DFT results

We ran r2SCAN+rVV10 on NaBr in F-43m and found that its bulk modulus is 16 GPa. In experiments on NaBr (rocksalt, Fm-3m), the bulk modulus is 19.9 GPa (293 K). We ran PBEsol on the (001) surface of ZrNbNi6 in Cmmm (no spin) and found that its surface energy is 2.54 J/m². When the (100) Pd4S surface in I4/mmm is calculated with RPBE, the adsorption energy of H by RPBE is -0.45 eV. When the (001) β-BiNbO4 surface is calculated with the study of adsorption in HSE06 (starting from r2SCAN's structures), the adsorption energy of CO by HSE06 is -0.03 eV. We ran r2SCAN+rVV10 on Mg12SbTe10I in Pmm2 and found that its net moment is 0.00 μB per atom. When KSr2ScCu2Zn2 in P-6m2 is calculated with r2SCAN+rVV10, the density is 3.52 g/cm³, the energy above competing phases is 34 meV/atom, the cohesive energy is 2.75 eV/atom and the states at Fermi level is 0.85 per eV per atom. When AgHg2 in P63/mmc is calculated with r2SCAN+rVV10, the volume is 20.8 Å³ per atom. When NiRh3Al5O in I-4m2 is calculated with r2SCAN, the bulk modulus is 195 GPa. When Tm3NiAl3Si2 in P-62m is calculated with r2SCAN (remark: 4f levels left out), the calculated band gap is 0.00 eV. We ran r2SCAN on Co15Ge4Si26 in C2/m and found that its energy of formation is -0.34 eV per atom. When K5CuSb2 in R-3m is calculated with r2SCAN+rVV10, the volume is 34.9 Å³ per atom. When SrMnGe in P4/nmm is calculated with HSE06, the calculated least direct gap is 0.30 eV. When the (001) MgV10Cu7 surface in Amm2 is calculated with r2SCAN, the surface energy is 1.39 J/m². When LiMo3B8 in C2/m is calculated with r2SCAN, the energy of formation is -0.39 eV per atom. When V13WS26 in P-3 is calculated with r2SCAN (remark: the magnetic order is undecided), the net moment is 0.45 μB per atom. We ran RPBE on the (110) FeCo2Zn surface in Fm-3m and found that its adsorption energy of H by RPBE is -0.56 eV, its adsorption energy of N by RPBE is -0.65 eV and its adsorption energy of H less that of N by RPBE is 0.09 eV. When Y4Hf3N8 in P4132 is calculated with HSE06, the energy of formation is -1.76 eV per atom. We ran r2SCAN on the (010) Mg2Au3TaO6 surface in C2/m and found that its ionization potential is 4.23 eV. When TeO3 in Fd-3m is calculated with HSE06, the calculated least direct gap is 2.62 eV and the calculated band gap with spin-orbit coupling is 2.26 eV. In experiments on TeO3 (R-3c), the optical gap is 3.1 eV (at an unstated temperature, by diffuse reflectance). When Hf2Nb2C3As in P63/mmc is calculated with PBEsol, the volume is 13.1 Å³ per atom. We ran r2SCAN on the (100) Rb3NbO4 surface in P213 (remark: perhaps lowered by a distortion) and found that its surface energy is 0.35 J/m². When InAlF4 in P4/mbm is calculated with r2SCAN+rVV10, the volume is 13.4 Å³ per atom. When Cs2Mg2(NH2)Br5 in Amm2 is calculated with r2SCAN+rVV10, the bulk modulus is 18 GPa. When Ti2TcFe in R-3m is calculated with r2SCAN (remark: the magnetic order is undecided), the largest atomic moment is 1.76 μB, the magnetisation is 0.00 T, the size of the spin polarisation at Fermi level is 0.00 % and the lead of parallel spins over the best other order is 0.0 meV per magnetic atom. When YAs in P63/mmc is calculated with r2SCAN+rVV10, the shear modulus is 17 GPa and the Young's modulus is 48 GPa. We ran r2SCAN with independent particles and HSE06's gap, at 589 nm on Ca7SnGe12O32 in Cm (gap: HSE06, wavelength: 589, thickness: 500) and found that its refractive index at 589 nm, if that lies below the direct gap is 1.91 and its birefringence at 589 nm, if that lies below the direct gap is 0.033. When Li2HfGeO5 in P4/nmm is calculated with r2SCAN+rVV10, the net moment is 0.00 μB per atom. We ran the study of adsorption in HSE06+D4 (starting from r2SCAN's structures) on the (100) Cu2SiS3 surface in Cmc21 and found that its adsorption energy of H by HSE06+D4 is 1.55 eV. When BiNbO5 in P21/c is calculated with r2SCAN, the density is 7.11 g/cm³, the energy above competing phases is 172 meV/atom and the cohesive energy is 5.08 eV/atom. When Y2Te3O12 in Pbcn is calculated with r2SCAN, the hole self-trapping energy is 1.07 eV, the depth of the self-trapped hole's level is 2.68 eV and the depth of the level of a hole self-trapped on O is 2.68 eV. When TiO2 in P321 is calculated with r2SCAN, the bulk modulus is 217 GPa. Measurements on TiO2 (tetragonal) find a bulk modulus of 210.2 GPa (single crystal, 293 K, Reuss value from single-crystal elastic constants). When Nb2Be17 in P63/mmc is calculated with r2SCAN, the net moment is 0.00 μB per atom.